formula, symmetry, system, measured, functional, remark, calculated band gap [eV]
C3H3N7S3, P-1, -, -, r²SCAN+D4, -, 1.0
n-butane (C4H10), -, (001)-plane biaxial strain: -1.2%, -, MGGAC, -, 8.1
cubic Na3TeF, "Pm-3m, no. 221", +1.5% biaxial (001) strain at constant perpendicular cell length, -, DFT (LDA), -, 2.1
rhombohedral diantimony tritelluride, "R-3m, no. 166", (10-10)-plane biaxial strain: +1.5%, "unstrained Sb2Te3 (tetradymite, R-3m): band gap = 0.3 eV (298 K)", r²SCAN+D3(BJ), -, 0.0
PbZnTe2, Amm2, on the lattice of PbCdTe2, -, vdW-DF2, -, 0.0
Tl2RhF6, Fm-3m, "-3% uniaxial strain along [110], other dimensions held", -, PBEsol+DMFT, "doubtful: the cells may differ in a second way, such as a distortion that only some of them made, so their differences needn't come from the stated change", 0.0
monoclinic GaB3NPAs2, "Cm, no. 8", -, -, DFT (LDA), -, 0.4
AsSb, P21/m, -, "AsSb (R3m): band gap = 0 eV (metallic, no gap)", HSE06+D3(BJ), -, 0.0
orthorhombic Ag2SnBiTe4, "Imma, no. 74", "Imma configuration, 62% heteroatomic pairs", -, r²SCAN-L, -, 0.0
rhombohedral Al7P4Sb3, "R3, no. 146", (11-20)-plane biaxial strain: -3%, -, TPSSh, -, 1.4
monoclinic Cd5BeS5Se, "Cm, no. 8", -, -, HSE06@PBE, -, 2.1
triclinic C10H12N2O8S2, "P-1, no. 2", pressure: 0.5 GPa, -, HSE06+D3(BJ), -, 5.1
CuPt-ordered In2AsSb, -, -, "InAs0.50Sb0.50 (alloy, zinc blende, F-43m): band gap = 0.11 eV (film, 5 K, magneto-infrared transmission)", DFT-HSE06, -, 0.0
SrTaNO2, Pmc21, -2% uniaxial strain along [010], "unstrained SrTaNO2 (alloy, I4/mcm): band gap = 2.16 eV (diffuse reflectance)", DFT-HSE06, -, 2.3
trigonal Ga2PSb, "P3m1, no. 156", -, -, DFT-HSE06, -, 0.0
HfO2, Pca21, +3.38% shear strain between [010] and [001], unstrained HfO2 (phase not stated): band gap = 5.6 eV, DFT-PBEsol, -, 4.3
trigonal W2VSe4Te2, "P3m1, no. 156", -, -, mBEEF, -, 0.0
orthorhombic La3Rh2ZnGa2, "Imm2, no. 44", -, -, DFT-HSE06, -, 0.0
CHF3, P63, at 8 GPa, -, B3PW91, -, 12.9
cubic CsHg, "Pm-3m, no. 221", -, -, vdW-DF3-opt2, -, 0.0
Co2VSi2, I4/mmm, on the lattice of Co2ZrSi2, -, DFT-HSE06, -, 0.0
In3GaAl2Sb6, Pm, -, -, GW (G0W0 from HSE06), -, 1.0
rhombohedral TiV2NiSi2, "R-3m, no. 166", -, -, DFT (LDA), -, 0.0
Sr2Ca4SeTe5, C2/m, -, -, HSE12s, -, 2.4